- Cd2HgS3 (I-4m2): DFT-PBE calculated energy gap 0.63 eV
- W3MoS8 (Pmm2): DFT-HSE06 calculated energy gap 1.36 eV [observed: Mo0.25W0.75S2 (alloy, P63/mmc): optical gap 1.9 eV (1 layer, reflectance contrast at room temperature)]
- 3R-gallium monoselenide, +2% biaxial strain in the (0001) plane: HSE06@PBE calculated energy gap 1.11 eV [observed: unstrained GaSe (R3m): band gap 2.0 eV]
- MoSSe (P-3m1), -4.5% biaxial strain in the (0001) plane, other dimensions held: HSE06@PBE calculated energy gap 1.04 eV [observed: MoSSe (P3m1): optical gap 1.78 eV (film, 1 layer, 0 K, photoluminescence of the neutral exciton)]
- Zr4SeTe7 (P3m1): HSEsol calculated energy gap 0.00 eV
- CuAu-ordered GaAlN2, -1.5% biaxial strain in the (110) plane: PBE+D3(BJ) calculated energy gap 2.73 eV
- Sn5Si3 (P3m1), +1.5% biaxial strain in the (0001) plane: PW91 calculated energy gap 0.00 eV
- ZrSi (zirconium monosilicide) (Fm-3m), on the lattice of ZrAs: PW91 calculated energy gap 0.00 eV [observed: unstrained ZrSi (B27, Pnma): band gap 0 eV (metallic, no gap)]